| Compound | Space group | Case | Theory | Remark | Result | observed |
|---|---|---|---|---|---|---|
| HfZrVN3 | Imm2 | +2% biaxial strain in the (001) plane, other dimensions held | PBEsol | - | net magnetization 0.23 μB/atom | - |
| NbCoCu | Imma | -0.8% biaxial strain in the (001) plane | LDA | - | net magnetization 0.00 μB/atom | - |
| stishovite (SiO2) | P4_2/mnm, #136 | - | HSE06@PBE | - | computed electronic band gap 7.15 eV | optical gap = 8.75 eV (single crystal, 290 K, optical absorption threshold) |
| Zr3CN | R3c, #161 | - | PBE | - | ΔH_f -1.06 eV per atom | - |
| thortveitite-type Cd2As2O7 | C2/m, #12 | (001)-plane biaxial strain: +0.75% | PBE | - | average volume per atom 14.6 Å^3/atom | unstrained Cd2As2O7 (C2/m): volume = 13.55 Å³/atom (293 K, diffraction) |
| schreibersite (Fe3P) | - | - | PBE | - | net magnetization 1.41 μB/atom | saturation moment per atom = 1.44 μB (saturation, extrapolated) |
| Sn2SSe | Pmn21 | at 1.5 GPa | rVV10 | - | lattice parameter a 4.131 Å; lattice constant b 11.48 Å; c 4.420 Å; density ρ 5.521 g/cm3; nearest-neighbor distance averaged over all atoms 2.739 Å; ⟨d⟩ from the Sn site to its 3 NNs 2.760 Å | - |
| VNbMo2O10 | P4mm | +1.2% shear strain between [001] and [100] | PBE | - | net magnetization 0.01 μB/atom | - |
| MgLaYO4 | I4mm, #107 | - | AM05 | doubtful | hole effective mass m_h* harmonically averaged over directions 1.615 m_e | - |
| Hg3AsSe4I | - | two-dimensional structure, biaxial in-plane strain ε = +1% | HSE06@PBE | doubtful | EA 3.56 eV | - |
| HgZn3S4 | P-4m2 | - | Stillinger-Weber (force field) | without LO-TO splitting | highest optical phonon frequency at Γ 459 cm⁻¹ | - |
| In2AlSb3 | I-4m2, #119 | - | r2SCAN | - | average volume per atom 33.2 Å^3/atom | - |
| Hf3Zr3SiC2N3 | Cm | -0.8% biaxial strain in the (001) plane | PET-OMat-S (machine-learned potential) | - | average volume per atom 13.3 Å^3/atom | - |
| Li2BiNbS6 | R3, #146 | - | SevenNet-l3i5 (machine-learned potential) | - | elastic modulus C11 43.73 GPa; elastic modulus C12 21.41 GPa; elastic modulus C13 24.12 GPa; elastic modulus C33 43.30 GPa; elastic modulus C44 1.76 GPa | - |
| GaAl4P2Sb3 | R3m, #160 | - | LDA | - | average volume per atom 24.7 Å^3/atom | - |
| Y2Al3B3N8 | Pm | - | r2SCAN | - | average volume per atom 10.3 Å^3/atom | - |